CAM-B3LYP gives the potassium silver oxide KAgO$_2$ [Pmmm] a calculated E$_g$ of 5.47 eV.
hybrid DFT (HSE06) gives the Y-Ag-Mg-Ga compound Y$_2$Ag$_2$MgGa$_2$ [P1] (ordered variant in Cm) a calculated E$_g$ of 0.00 eV.
hybrid DFT (HSE06) gives HfMn2Cu3 [P4/mmm] (remark: doubtful) a formation energy per atom of -0.02 eV/atom.
HSE06+D3 gives AuC$_6$F$_5$ [Cmcm] a calculated min. direct gap of 3.878 eV.
DD-r2SCANH gives MgLi$_2$GeS$_4$ [I$\bar{4}$2m] (at the lattice parameters of MgLi$_2$SnS$_4$) a calculated min. direct gap of 4.420 eV.
PET-OMAD-S (machine-learned potential) predicts that ZrNb2MoB4 [R-3m] (remark: without LO-TO splitting) has a top zone-centre optical mode of 644 cm^-1.
WC predicts that TlSbTe$_2$ [R3m] (remark: doubtful: it includes the strain energy of another functional's geometry) has a formation energy per atom of -0.18 eV/atom.
MACE-MPA-0 (machine-learned potential) gives the tungsten niobium carbide W$_2$Nb$_2$C$_3$ [C2/m] a formation energy per atom of -0.31 eV/atom.
MACE-MPA-0 (machine-learned potential) gives HfZrCo4 [P-3m1] a mean atomic volume of 13.8 Å³/atom.
DFT (r2SCAN) gives the Sc-Mn-Ga compound ScMn$_2$Ga$_5$ [I4/mmm] (FM ordering) (remark: doubtful: it includes the strain energy of another functional's geometry) a formation energy per atom of -0.35 eV/atom.
optB88-vdW gives the V-Pt-Al compound VPt$_2$Al$_4$ [R$\bar{3}$m] (remark: not the ground state; doubtful: it includes the strain energy of another functional's geometry) a formation energy per atom of -0.80 eV/atom.
PBEsol+DMFT predicts that the Ni-Ag compound Ni$_7$Ag [Fmm2] has a largest long-lived d-shell local moment in the paramagnetic state of 0.378 μB, a largest instantaneous d-shell magnetic moment of 1.034 μB and a quasiparticle mass enhancement factor m*/m$_b$ of 2.497.
PET-MAD-S 1.6 (machine-learned potential) gives the magnesium silver hydride Mg$_2$AgH$_5$ [Cmcm] a formation energy per atom of 0.00 eV/atom.
Stillinger-Weber (force field) predicts that the cadmium mercury zinc selenide CdHg$_3$Zn$_3$Se$_7$ [R3m] has an elastic tensor component C$_{44}$ of 19.20 GPa, an isotropic Poisson ratio (VRH) of 0.320, an isotropic aggregate V$_P$ of 3.651 km s⁻¹, a polycrystalline transverse sound velocity of 1.879 km s⁻¹ and a Debye temperature from elastic wave velocities of 212.6 K.
DFT (r2SCAN) predicts that Pt3ZnSb2 [Cmcm] (on the lattice of Pt3BiSb2) has a mean NN distance of 2.736 Å and a ⟨d$_{NN}$⟩ (Zn site, 6-fold coordination) of 2.829 Å.
DFT (r2SCAN) gives the Pd-Co-In compound Pd$_3$Co$_2$In$_2$ [C2/m] ((100) biaxial strain, ε = +3%) a density of states within about 0.2 eV of the Fermi energy of 0.480 states/eV per atom, a spin polarization around the Fermi energy of -36.55 % and a maximum atom-resolved spin moment of 1.936 μB.
r2SCAN+D3(BJ) gives SnSi3Bi4S4 [P1] (remark: doubtful: it includes the strain energy of another functional's geometry) a formation energy per atom of -0.23 eV/atom.
DFT-PBEsol gives TaNb2MoC4 [P1] (P1 order) a Debye temperature from elastic wave velocities of 688.6 K.
PET-MAD-S 1.6 (machine-learned potential) gives the cadmium aluminum hydride CdAlH$_5$ [Immm] a bulk modulus of 58 GPa.
SevenNet-0 (machine-learned potential) gives BeAu2F4 [I-42m] a formation energy per atom of -1.54 eV/atom.
DFT-PBEsol gives GaVO4 [P2/c] (remark: doubtful) a directional harmonic mean hole mass ⟨1/m$_h$*⟩⁻¹ of 1.026 m0.
DFT (r2SCAN) predicts that the scandium copper sulfide ScCuS$_2$ [R$\bar{3}$m] has a mean atomic volume of 21.8 Å³/atom. When ScCuS2 (P3m1) is measured, the volume is 18.40 Å³/atom (diffraction).
SevenNet-l3i5 (machine-learned potential) predicts that the thorium copper antimonide ThCu$_2$Sb$_2$ [P$\bar{3}$m1] ((0001) biaxial strain, ε = +2.25%) has an elastic strain energy of 5.163 meV/atom and a mean in-plane stress (negative in compression) of 1.491 GPa.
mBEEF predicts that the Ti-Mo-Co compound TiMoCo [P3m1] (at the lattice parameters of WMoCo) has a density of states within about 0.2 eV of the Fermi energy of 1.004 states/eV per atom, an average Fermi velocity of 2.813 10⁵ m/s, a spin polarization around the Fermi energy of -8.46 % and a maximum atom-resolved spin moment of 1.689 μB.
DFT (LDA) predicts that C5H5Cl3Ti [P21/m] (at 2 GPa) has a calculated min. direct gap of 2.416 eV.
DFT (LDA) predicts that the Ni-In compound Ni$_3$In$_2$ [P$\bar{3}$m1] (remark: doubtful: it includes the strain energy of another functional's geometry) has a formation energy per atom of -0.04 eV/atom.
hybrid DFT (HSE06) predicts that Rb3VSeTe3 [R3m] (on the lattice of Rb3NbSeTe3) has a conduction-band effective mass of 1.24 m0.
PET-OMat-S (machine-learned potential) gives WMn2Zn [P4/mmm] (remark: without LO-TO splitting) a top zone-centre optical mode of 236 cm^-1.
r2SCAN+D3(BJ) gives CB$_4$Cl$_6$O [R3m] (sheared by +4.5% between the [0001] and [11$\bar{2}$0] axes) (remark: doubtful: the result may have an error that comes from the set-up or the analysis) a directional harmonic mean hole mass ⟨1/m$_h$*⟩⁻¹ of 3.860 m0.
N12 predicts that the ruthenium oxide Ru$_2$O$_3$ [C2/m] (at the lattice parameters of V$_2$O$_3$) has a calculated E$_g$ of 0.00 eV.
WC predicts that Sr$_4$GeSeBr$_2$ [P2/m] has a calculated E$_g$ of 0.00 eV.
DFT (r2SCAN) gives Ga$_7$N$_2$P$_2$Sb$_3$ [R3m] a density of states within about 0.4 eV of the Fermi energy of 0.101 states/eV per atom.